Within LDA, BaGa$_2$As$_2$O$_7$ (R32) is found to have a calculated E$_g$ (direct) of 4.053 eV.
aluminum tantalate (C2/m) (using the GaTaO$_4$ cell parameters) was studied in HSE06, where its calculated E$_g$ (direct) equals 6.060 eV.
Ba2SeTe (R-3m) (on the lattice of Pb2SeTe) was studied in r²SCANh, where its calculated E$_g$ (direct) equals 2.099 eV.
Within HSE06, BeCu$_2$Cl$_4$ (I-42m) (at 4 GPa) is found to have a calculated E$_g$ (direct) of 4.154 eV.
Within HISS+SOC, SrPbSO$_6$ (P312) (using the CaPbSO$_6$ cell parameters) is found to have a calculated E$_g$ (direct) of 4.624 eV.
Al$_7$P$_6$Sb (R3m) was studied in HISS, where its calculated E$_g$ (direct) equals 1.769 eV.
NaSnP (P63mc) was studied in HSE06+D3(BJ), where its calculated E$_g$ (direct) equals 1.847 eV.
TiMnRhGe (F-43m) was studied in PBEsol, where its calculated E$_g$ (direct) equals 0.187 eV.
AlAsSiSe (P3m1) was studied in HSE06+D3, where its calculated E$_g$ (direct) equals 2.467 eV.
Within DD-r²SCANH+SOC, IGZO (R3m) (under uniaxial strain of -1.5% in the [1-100] direction) is found to have a calculated E$_g$ (direct) of 4.002 eV. In the lab, unstrained InGaZnO4 (R-3m) shows a band gap of 3.27 eV (powder, optical gap).
Within AK13, KInS$_2$ (I-4m2) is found to have a calculated E$_g$ (direct) of 3.224 eV.
Hf$_2$GeS$_4$Se$_2$ (Cm) was studied in N12, where its calculated E$_g$ (direct) equals 0.698 eV.
TiSiC$_2$ (P-4m2) (at 3 GPa) was studied in HSE06, where its calculated E$_g$ (direct) equals 1.539 eV.
BaAgBiTe$_3$ (P2$_1$/m) (using the BaAgBiSe$_3$ cell parameters) was studied in HSE06, where its calculated E$_g$ (direct) equals 1.730 eV.
Within HSE06, ilmenite zinc metastannate (biaxial ε$_∥$ = +3%, (0001) plane) is found to have a calculated E$_g$ (direct) of 3.082 eV. When unstrained ZnSnO3 (R-3) is measured, the band gap is 3.7 eV (powder, optical absorption).
Within DD-RSH-CAM, KNaTiF$_6$ (P312) (biaxial ε$_∥$ = +3%, (10-10) plane) is found to have a calculated E$_g$ (direct) of 12.67 eV.
cubic antiperovskite Ca$_3$NBi (at 1 GPa) was studied in B3LYP, where its calculated E$_g$ (direct) equals 1.573 eV.
ordered CdS$_{0.25}$Te$_{0.75}$ (Pmm2) was studied in HSE06, where its calculated E$_g$ (direct) equals 1.344 eV.
Within HSE06, NaIrSe2 (R3m) (on the lattice of NaIrS2) is found to have a calculated E$_g$ (direct) of 1.752 eV.
Within HSE06, CuGa$_2$AsS$_2$ (I-4m2) is found to have a calculated E$_g$ (direct) of 1.139 eV.
Within HSE06, Sc$_2$CS (R3m) (+2% equibiaxial strain in (0001), other strain components zero) is found to have a calculated E$_g$ (direct) of 1.499 eV.
Within optB88-vdW, hafnium diselenide (R-3m) is found to have a calculated E$_g$ (direct) of 1.393 eV. When HfSe2 (1T, P-3m1) is measured, the smallest direct gap is 2.02 eV (reflectivity).
Ba$_3$OS$_2$ (P-3m1) (under uniaxial strain of +2.4% in the [1-100] direction, other dimensions fixed) was studied in mBEEF, where its calculated E$_g$ (direct) equals 2.910 eV.
Within HSE06, 4H-germanium (biaxial ε$_∥$ = +1.2%, (11-20) plane) is found to have a calculated E$_g$ (direct) of 0.337 eV.
Within HSE06, Mg$_2$ZnC$_3$N$_6$ (C2/m) (at 4 GPa) is found to have a calculated E$_g$ (direct) of 4.665 eV.
Within LDA, B$_4$PAsSb$_2$ (Amm2) (biaxial ε$_∥$ = +0.75%, (010) plane) is found to have a calculated E$_g$ (direct) of 0.818 eV.
barium oxide (P6$_3$/mmc) (initially wurtzite) was studied in HSE06, where its calculated E$_g$ (direct) equals 3.507 eV. In the lab, BaO (NaCl type, Fm-3m) shows a smallest direct gap of 3.98 eV (single crystal, 2 K, direct gap at X point).
YAl$_2$GaN$_4$ (Pm) was studied in r2SCAN, where its calculated E$_g$ (direct) equals 3.182 eV.
LaPtSb (F-43m) was studied in HSEsol, where its calculated E$_g$ (direct) equals 0.760 eV.
MgInAlO4 (R3m) was studied in vdW-DF-C09, where its calculated E$_g$ (direct) equals 2.798 eV.
Within HSE06, anatase TiO2 (I41/amd) (-0.75% uniaxial strain along [100]) is found to have a calculated E$_g$ (direct) of 4.004 eV. When unstrained TiO2 (anatase, I41/amd) is measured, the smallest direct gap is 3.5 eV.
MgCdSeS (Pmm2) (-2.25% equibiaxial strain in (001), other strain components zero) was studied in HSE06, where its calculated E$_g$ (direct) equals 1.973 eV, its energy relative to the unstrained structure equals 11.91 meV atom⁻¹ and its average in-plane normal stress (+ tensile, − compressive) equals -4.379 GPa.